Calculated properties

hybrid DFT (HSE06) predicts that Ba2SrSO6 (space group Fm-3m) (pressure: 3 GPa) has a calculated band gap of 5.7 eV.
DFT (PBEsol) predicts that CdGa4P4Se (space group R3m) has a calculated band gap of 1.2 eV.
Experimentally, unstrained AlAs (F-43m) has a band gap of 2.2 eV (298 K). hybrid DFT (HSE06) predicts that zinc-blende aluminium arsenide (space group F-43m) (ε_biax = +1.5% in the (001) plane) has a calculated band gap of 2.0 eV.
DFT (r2SCAN) gives AlSiP (space group R3m) a calculated band gap of 1.4 eV.
DSH predicts that CdI2-type silicon(IV) sulfide (ε_biax = -1.5% in the (0001) plane) has a calculated band gap of 2.6 eV.
optPBE-vdW gives TiRuW2N4 (space group Pmm2) a calculated band gap of 0.0 eV.
HSEsol gives BaPd2Pt2Ag (space group Imm2) a calculated band gap of 0.0 eV.
hybrid DFT (HSE06) gives TaMo4N5 (space group Amm2) a calculated band gap of 0.0 eV.
PBEsol+U+SOC predicts that copper(II) metavanadate (space group P-1) has a calculated band gap of 1.6 eV.
r²SCAN+SOC predicts that Mo4Cu (space group I4/m) (in the unit cell of Mo4Ag) has a calculated band gap of 0.0 eV.
DFT (PBEsol) predicts that ordered MgS0.5Se0.5 (space group P-4m2) has a calculated band gap of 2.7 eV.
Experiment gives InSe (R3m) a band gap of 1.25 eV (γ, single crystal, 298 K, PL peak energy, exfoliated multilayer flake about 20 nm thick, photoluminescence). HSE06+D3(BJ) gives rhombohedral indium(II) selenide a calculated band gap of 1.1 eV.
DFT (r2SCAN) gives AgIrS2 (space group P-3m1) (in the unit cell of NaIrS2) a calculated band gap of 0.6 eV.
GLLB-SC predicts that Cd5ZnSe6 (space group P3m1) (in the unit cell of Cd5ZnS6) has a calculated band gap of 1.7 eV.
HLE17 gives LaSb2O4I (space group P4/mmm) a calculated band gap of 1.0 eV.
sX-LDA gives Ga5PBi3Sb (space group Imm2) a calculated band gap of 0.0 eV.
hybrid DFT (HSE06) gives Nb5Ga (space group P2/m) (+1.5% [100] uniaxial strain) a calculated band gap of 0.0 eV.
In the lab, unstrained Bi12SnO20 (I23) shows a band gap of 2.86 eV (powder, 295 K, diffuse reflectance). HISS gives Bi12SnO20 (space group I23) (-3.6% uniaxial strain along [111]) a calculated band gap of 4.2 eV.
hybrid DFT (HSE06) predicts that PbClBr (space group P3m1) has a calculated band gap of 3.5 eV.
As measured, unstrained BaSnO3 (perovskite, Pm-3m) has a band gap of 3.0 eV (approximate). MVS predicts that barium metastannate (space group C2/m) (in the unit cell of PbSnO3) has a calculated band gap of 3.5 eV.
HISS predicts that VTiCN (space group R3m) has a calculated band gap of 0.0 eV.
r²SCAN+SOC gives Pt2Cu5Ni (space group I4/mmm) (ε_biax = -1% in the (100) plane) a calculated band gap of 0.0 eV.
hybrid DFT (HSE06) gives ScRhGe (space group P-62m) (in the unit cell of ScCuGe) a calculated band gap of 0.0 eV.
When unstrained WO3 (P21/c) is measured, the band gap is 2.6 eV. hybrid DFT (HSE06) gives tungstic oxide (space group P-42_1m) (ε_biax = +0.75% in the (001) plane) a calculated band gap of 2.8 eV.
DFT (PBEsol) predicts that CuTi2Sb3 (space group P-4m2) has a calculated band gap of 0.0 eV.
hybrid DFT (HSE06) predicts that Sc5AgSe8 (space group F-43m) has a calculated band gap of 2.1 eV.
hybrid DFT (HSE06) predicts that Mg4N2Se (space group Cmcm) has a calculated band gap of 1.8 eV.
hybrid DFT (HSE06) predicts that ordered Zn0.5Hg0.5O (space group R-3m) has a calculated band gap of 2.4 eV.
SCAN gives Sn2PbGeSe2Te2 (space group Pm) (ε_biax = -0.8% in the (001) plane) a calculated band gap of 0.2 eV.
DD-PBE0 gives Rb2ZnSnTe4 (space group I-42m) a calculated band gap of 1.7 eV.
AM05 predicts that cubic Laves phase NbCr2 has a calculated band gap of 0.0 eV.
GLLB-SC predicts that ordered Hf0.8Ti0.2S1.2Se0.8 (space group P3m1) (+0.5% [1-100] uniaxial strain) has a calculated band gap of 0.8 eV.